{"formula": "YAu2Al2", "sg": "I4/mmm", "xc": "HSE", "mean atomic volume [A^3/atom]": 19.8}
{"formula": "Ag2HfSO6", "sg": "Fm-3m", "case": "at 10 GPa", "xc": "GGA-PBEsol", "mean atomic volume [A^3/atom]": 10.0}
{"formula": "Sc4RuRh", "sg": "I422", "case": "at 4 GPa", "xc": "r²SCAN", "mean atomic volume [A^3/atom]": 19.2}
{"formula": "B6Nb5", "sg": "#65", "case": "biaxial ε_∥ = +0.5%, (001) plane", "xc": "r²SCAN", "mean atomic volume [A^3/atom]": 10.9}
{"formula": "Be2Mg3Se4Te", "sg": "#160", "xc": "HISS", "mean atomic volume [A^3/atom]": 23.5}
{"formula": "C26H10F2N4S2", "sg": "P-1", "case": "at 3 GPa", "observed": "C26H10F2N4S2 (P-1) at ambient pressure: volume = 11.63 Å³/atom (298 K, diffraction)", "xc": "HSE06+D3", "mean atomic volume [A^3/atom]": 9.8}
{"formula": "C6La3Ni2", "sg": "#139", "xc": "HSEsol", "mean atomic volume [A^3/atom]": 14.6}
{"formula": "CdMg2Te4Zn", "sg": "#121", "case": "biaxial ε_∥ = -2%, (001) plane", "xc": "PET-MAD-S 1.6+D3(BJ) (machine-learned potential)", "mean atomic volume [A^3/atom]": 31.6}